Simulation summary

r²SCAN+SOC predicts that Pd₅AuIn₂ intermetallic [No. 139] has a mean atomic volume of 16 Å³ per atom.
HSE predicts that KPS₂ [No. 164] has a mean atomic volume of 21 Å³ per atom.
GGA-PBEsol predicts that Al₃As₂Sb [No. 119] (biaxial ε_∥ = +2.25%, (110) plane) has a mean atomic volume of 25 Å³ per atom.
PET-MAD-S 1.6 (machine-learned potential) gives Pt₂Al₃ intermetallic [No. 139] a mean atomic volume of 15 Å³ per atom.
Experimentally, HfRh (Pm-3m) has a volume of 16.80 Å³/atom (diffraction). r²SCAN gives CsCl-type HfRh a mean atomic volume of 17 Å³ per atom.
LDA gives ZrTaIr₂ intermetallic [No. 6] a mean atomic volume of 17 Å³ per atom.
optPBE-vdW gives Sr₂GeI₆ [No. 166] a mean atomic volume of 44 Å³ per atom.
N12 predicts that TaIrCoAl intermetallic [No. 160] has a mean atomic volume of 14 Å³ per atom.
r²SCAN predicts that calcium gold silicide (CaAuSi₃) [No. 107] has a mean atomic volume of 18 Å³ per atom.
GGA-PBEsol gives RhCu₂ intermetallic [No. 12] a mean atomic volume of 12 Å³ per atom.
PET-MAD-S 1.6 (machine-learned potential) predicts that BaSrAg intermetallic [No. 107] has a mean atomic volume of 40 Å³ per atom.
r²SCAN predicts that NaIn₃P₂S₂ [No. 115] has a mean atomic volume of 26 Å³ per atom.